Compound	Space group	Theory	Remark	Result	measured
LiBaBi	P6₃/mmc, hexagonal	r2SCAN	-	atomic volume 33.5 Å³ per atom	-
ZnWO4	P2/c	PBEsol	without LO-TO splitting	highest Γ-point phonon frequency 880 cm^-1	highest zone-centre phonon 906.9 cm⁻¹ (Raman scattering)